formula  space group  method  calculated energy band gap [eV]  measured
K2PdSi5S12  P4/nbm  HSE06 hybrid DFT  2.6  -
cubic Co1 La1 Si1  No. 198  r2SCAN meta-GGA  0.0  -
monoclinic Cu1 Nb4 Se8  No. 12  r2SCAN+rVV10  0.0  -
monoclinic Al6 Hf1 La5 N1 O23 Sc3 Y1  No. 5  HSE06 hybrid DFT  3.9  -
tetragonal Ir1 Pt1 Zn2  No. 123  revTPSS  0.0  -
Ba2LaAg5Se6  C2/m  an optimally tuned hybrid with spin-orbit coupling  2.4  -
cubic lanthanum aluminate  -  HSE06 hybrid DFT  4.9  LaAlO3 (rhombohedral perovskite, R-3c): band gap 5.5 eV (single crystal, 300 K, VUV optical absorption)
tetragonal Al1 Ca1 La1 O4  No. 107  HSEsol  4.5  -
tetragonal Ag1 F2 Li1 Se2 Sr2  No. 115  HSE06 hybrid DFT  2.8  -
triclinic Al31 As16 Bi2 Sb15  No. 1  HSEsol  0.7  -
hexagonal Mo15 Se19  No. 176  HSE06 hybrid DFT  0.0  -
Ni5O8  R-3m  r2SCAN+U  0.9  -
triclinic Al6 Ba16 Cu1 S40 Sb8 Ta1  No. 1  HSEsol  1.9  -
Cs2NaLuH6  Fm-3m  HSE06 hybrid DFT  4.2  -
monoclinic Ba2 Li1 Mg4 O24 P4 Tl1 W2  No. 5  HSE06 hybrid DFT  3.6  -
monoclinic LuAM  -  HSE06 hybrid DFT  5.8  -
monoclinic Hf11 Mo1 N16  No. 3  r2SCANh  0.9  -
hexagonal potassium zinc fluoride (KZnF3)  No. 194  HSE06 hybrid DFT  6.7  -
MoSi2-type FeAl2  No. 139  HSE06 hybrid DFT  0.0  -
orthorhombic Lu1 O3 Sb1  No. 62  r2SCAN meta-GGA  2.9  -
orthorhombic Be1 Li1 N1  No. 64  HSE06 hybrid DFT  3.6  -
Ge5Si3  P-43m  HSE06 with spin-orbit coupling  0.9  -
orthorhombic O41 Ru12 Tl12  No. 44  HSE06 hybrid DFT  0.1  -
Chevrel-phase MgMo3Se4  No. 2  HSE06 hybrid DFT  1.7  -